compound; symmetry; system; experiment; functional; remark; result
trigonal K2Sn2PSb; No. 156; -; -; optB86b-vdW; doubtful: the gap is so narrow that the bands may be inverted; electron effective mass 0.30 mₑ
tetragonal Mn4Al3GaGe4; No. 107; -; -; AM05; -; magnetic moment per atom 0.55 μB per atom
trigonal Ag2AuSn2; No. 156; -; -; WC; -; near-Fermi-level density of states (DOS, window half-width ≈ 0.2 eV) 0.373 states/eV per atom
tetragonal Cu5NiSn2; No. 139; -; -; PBEsol; -; bulk modulus B 142 GPa
tetragonal CsLiZnSe2; No. 119; -; -; PBEsol; -; calculated band gap 1.97 eV
cubic C; No. 227; -1.5% biaxial strain in the (110) plane; unstrained C (Fd-3m): volume 5.67 Å³/atom (313 K, diffraction); PBEsol; -; V/N 5.5 Å³ per atom
chalcopyrite AgGaS2; I-42d; +3% biaxial strain in the (110) plane, other dimensions held; unstrained AgGaS2 (I-42d): highest zone-centre phonon 368 cm⁻¹ (a transverse E mode); PET-OMat-S (machine-learned potential); without LO-TO splitting; highest-frequency Γ mode without LO–TO splitting 306 cm⁻¹
trigonal PbRuTeO6; No. 149; +2% biaxial strain in the (0001) plane, other dimensions held; -; SOGGA; -; "largest local spin magnetic moment μ_spin 1.403 μB; E_strained − E_unstrained 10.70 meV/atom; mean in-plane stress (negative in compression) 6.298 GPa"